Computed values

Task: estimate the r²SCAN+D3(BJ) result for ordered Ta$_{0.5}$Nb$_{1.5}$Se in #99 (biaxial ε$_{∥}$ = +1.5%, (001) plane).
Answer: mean atomic volume 19.0 Å^3/atom

Q: What does PET-OMat-S (machine-learned potential) give for SrAl$_{2}$Y in #225?
A: The mean atomic volume is 26.6 Å^3/atom.

Q: What does mBEEF give for TaHfMo2P4 in Pmm2?
A: The mean atomic volume is 15.2 Å^3/atom.

Task: estimate the HSE03 result for MgCd3S3Se in P3m1 (at 1 GPa).
Answer: mean atomic volume 25.3 Å^3/atom

Q: What does DFT (r2SCAN) give for Ba2SrAs2 in P-3m1?
A: The mean atomic volume is 36.6 Å^3/atom.

Q: What does DFT-PBEsol give for SrMgNI in P-3m1?
A: The mean atomic volume is 21.4 Å^3/atom.

Task: estimate the DFT-PBEsol result for CaTlSbBr$_{6}$ in #149.
Answer: mean atomic volume 35.9 Å^3/atom

Q: What does HISS give for YRh$_{2}$NiB in #123?
A: The mean atomic volume is 13.6 Å^3/atom.

Q: What does DFT (r2SCAN) give for ordered MgSe$_{0.25}$Te$_{0.75}$ in #31?
A: The mean atomic volume is 31.8 Å^3/atom.

Q: What does HSEsol give for D019 WCo3 in P63/mmc (-3% uniaxial strain along [0001]) (remark: doubtful)?
A: The mean atomic volume is 11.0 Å^3/atom.
In the lab, unstrained WCo3 (P63/mmc) shows a volume of 11.69 Å³/atom (diffraction).

Q: What does PET-MAD-S 1.6 (machine-learned potential) give for In$_{2}$GeTe in #122 (biaxial ε$_{∥}$ = +1.6%, (001) plane)?
A: The mean atomic volume is 32.9 Å^3/atom.

Task: estimate the PET-OMAD-S+D3(BJ) (machine-learned potential) result for ordered Mg$_{0.4}$Zn$_{0.6}$O in #139 (biaxial ε$_{∥}$ = +2%, (001) plane).
Answer: mean atomic volume 9.6 Å^3/atom

Task: estimate the DFT (r2SCAN) result for Hg3Zn2Te5 in I-4m2 (-2.4% uniaxial strain along [001]).
Answer: mean atomic volume 32.4 Å^3/atom

Q: What does DFT (r2SCAN) give for TiRuFeAl in #119?
A: The mean atomic volume is 13.2 Å^3/atom.

Task: estimate the hybrid DFT (HSE06) result for Co$_{2}$Fe$_{3}$ in #12 (biaxial ε$_{∥}$ = -2.4%, (001) plane).
Answer: mean atomic volume 11.8 Å^3/atom

Q: What does PET-MAD-S 1.6 (machine-learned potential) give for Rb$_{2}$CdZnF$_{6}$ in #225?
A: The mean atomic volume is 15.4 Å^3/atom.

Q: What does r²SCAN+rVV10 give for ordered W$_{0.75}$Mo$_{0.25}$Se$_{2}$ in #187 (biaxial ε$_{∥}$ = +1.2%, (0001) plane)?
A: The mean atomic volume is 21.0 Å^3/atom.

Q: What does DFT (LDA) give for HfPtS$_{4}$ in #164 (biaxial ε$_{∥}$ = +2%, (0001) plane)?
A: The mean atomic volume is 19.6 Å^3/atom.

Task: estimate the hybrid DFT (HSE06) result for SrAuZnGa in #160.
Answer: mean atomic volume 24.2 Å^3/atom

Q: What does CHGNet 0.3.0 (machine-learned potential) give for Ni2B in I4/mcm?
A: The mean atomic volume is 8.7 Å^3/atom.
In the lab, it shows a volume of 8.82 Å³/atom (diffraction).

Task: estimate the DFT-PBEsol result for Ta$_{5}$MoN$_{6}$ in #44.
Answer: mean atomic volume 11.1 Å^3/atom

Task: estimate the r²SCAN+rVV10 result for RbLiZrF$_{6}$ in #149.
Answer: mean atomic volume 16.7 Å^3/atom

Task: estimate the hybrid DFT (HSE06) result for Ti$_{2}$NbBi in #123.
Answer: mean atomic volume 18.7 Å^3/atom

Task: estimate the MACE-MPA-0 (machine-learned potential) result for ScInO$_{2}$ in #194.
Answer: mean atomic volume 14.8 Å^3/atom